First-principles data

trigonal HfSn3S7Se (P3m1) (at 3 GPa) was studied in HSE06@PBE, where its calculated direct band gap equals 1.896 eV.
Within PBE0, tetragonal In3P2As (I-4m2) is found to have a calculated direct band gap of 1.375 eV.
rhombohedral SbFeO3 (R3c) (-0.5% biaxial strain in the (0001) plane) was studied in revTPSS, where its calculated direct band gap equals 1.207 eV.
In the lab, Sn3N4 (Fd-3m) shows a band gap of 1.55 eV (γ, spinel). Within LDA, spinel Sn3N4 is found to have a calculated direct band gap of 0.970 eV.
A two-dimensional structure of GaSe was studied in optB88-vdW, where its calculated direct band gap equals 1.847 eV.
YScGaN3 (P3m1) (+1% uniaxial strain along [11-20]) was studied in HSE06, where its calculated direct band gap equals 2.905 eV.
trigonal Ti3Pt3Ge2Si (P3m1) (-0.5% biaxial strain in the (0001) plane) was studied in PBE+SOC, where its calculated direct band gap equals 1.196 eV.
Within HSE03, tetragonal ordered Hf0.5Zr0.5O2 (P4/mmm) is found to have a calculated direct band gap of 4.678 eV.
monoclinic SnHfSiO6 (P2) (at 3 GPa) was studied in LDA, where its calculated direct band gap equals 3.420 eV.
Within HSE06@PBE, hexagonal Tl3Br2I (P-6m2) (+1% uniaxial strain along [0001]) is found to have a calculated direct band gap of 2.226 eV.
tetragonal Pb3SnS4 (P4/mmm) (+1.6% biaxial strain in the (110) plane) was studied in PBE0, where its calculated direct band gap equals 0.340 eV.
In experiments on BaAl2B2O7 (R32), the optical gap is 6.19 eV. BaAl2B2O7 (R32) was studied in HSE06@PBE, where its calculated direct band gap equals 6.487 eV.
Within HSE06@PBE, monoclinic K2SnBr6 (P21/c) is found to have a calculated direct band gap of 2.844 eV.
Within LDA, tetragonal Y2Sc5GaN8 (P4/mmm) (remark: doubtful: the gap is so narrow that the bands may be crossed or inverted) is found to have a calculated direct band gap of 0.039 eV.
Within r²SCAN, a sheet of GeO is found to have a calculated direct band gap of 3.327 eV.
tetragonal CaHBr (P4/nmm) (-1% biaxial strain in the (001) plane) was studied in HSE06, where its calculated direct band gap equals 5.140 eV.